DFT results

1. CH3BCl5NSi (P2_1/m): rVV10 volume 18 Å³ per atom [experiment: volume = 18.13 Å³/atom (100 K, diffraction)]
2. Sn2ZrPbO6 (P4mm), at 5 GPa: r2SCAN meta-GGA volume 14 Å³ per atom
3. Mg2FeH6 (Fm-3m): SCAN volume 7 Å³ per atom [experiment: volume = 7.38 Å³/atom (diffraction)]
4. Y3Fe2Au (P4/mmm): DFT (PBEsol) (remark: doubtful: the cell's symmetry or starting geometry may have kept it from a lower structure) volume 20 Å³ per atom
5. K2Mg2SbBi (Pmma): DFT (PBEsol) volume 32 Å³ per atom
6. Mo2ZrSe5Te (P3m1): r2SCAN+rVV10 volume 23 Å³ per atom
7. Ti2Co4ZnAl (P4/mmm): DFT (PBEsol) volume 12 Å³ per atom
8. Ba2AgNiSb2 (P-6m2): DFT (PBEsol) volume 29 Å³ per atom
9. CuFeBr2I2 (P1), -1% biaxial strain in the (001) plane: DFT (PBEsol) volume 31 Å³ per atom
10. SnZn7Se4Te4 (Pm): rev-vdW-DF2 volume 23 Å³ per atom
11. ZrTi4Se10 (P-3m1): r2SCAN+rVV10 volume 23 Å³ per atom
12. C3H8ClNO4 (P2_1/c), at 4 GPa: SCAN+rVV10 volume 8 Å³ per atom [experiment: C3H8ClNO4 (P21/c) at ambient pressure: volume = 9.71 Å³/atom (293 K, diffraction)]
13. Ag7Ga2 (P-3m1), -1% uniaxial strain along [0001]: SevenNet-0 (machine-learned potential) volume 18 Å³ per atom
14. Re2VS4Se2 (P3m1): rev-vdW-DF2 volume 19 Å³ per atom
15. Kr (P6_3/mmc): vdW-DF3-opt2 volume 44 Å³ per atom
16. KHfTe2 (R3m): TM volume 30 Å³ per atom
17. LaYCN2O2 (P3m1): DFT (PBEsol) volume 15 Å³ per atom
18. MoPt2 (Immm), -1% biaxial strain in the (010) plane: SevenNet-l3i5 (machine-learned potential) volume 15 Å³ per atom [experiment: unstrained MoPt2 (Immm): volume = 14.77 Å³/atom (diffraction)]
19. Ta4Nb5 (P-3m1): HSE06 hybrid DFT volume 18 Å³ per atom
20. FeCo3Ni3 (P6_3/m): r2SCAN meta-GGA volume 11 Å³ per atom
21. NaInTiF6 (P312): PET-OMat-S (machine-learned potential) volume 18 Å³ per atom
22. brannerite-type ZnV2O6, -1% uniaxial strain along [001]: r2SCAN meta-GGA volume 11 Å³ per atom [experiment: unstrained ZnV2O6 (C2): volume = 11.07 Å³/atom (diffraction)]
23. In2Cu2Hf2Se5S (Pm), -3% uniaxial strain along [100]: DFT (PBEsol) volume 23 Å³ per atom
24. Mn2Pb (P-62m): MACE-MPA-0 (machine-learned potential) volume 18 Å³ per atom
25. Bi4Zr3O12 (I4/mmm): r2SCAN+D3(BJ) volume 14 Å³ per atom
26. RuI3 (R-3): rVV10 volume 33 Å³ per atom
27. Ba2TlSbO6 (Fm-3m), -1.5% biaxial strain in the (001) plane: DFT (PBEsol) volume 15 Å³ per atom
28. B2 TiCo: EAM (force field) volume 14 Å³ per atom
29. RaMoF6 (R-3m): DFT (PBEsol) volume 15 Å³ per atom
30. ordered In0.25Al0.75As (Pmm2): GFN1-xTB (tight binding) volume 23 Å³ per atom
31. Nb2Si3C5 (I-4m2), -1.2% biaxial strain in the (001) plane: DFT (PBEsol) volume 12 Å³ per atom
32. ordered Cd0.375Hg0.125Zn0.5Se (R3m), at 4.5 GPa: DFT (PBEsol) volume 24 Å³ per atom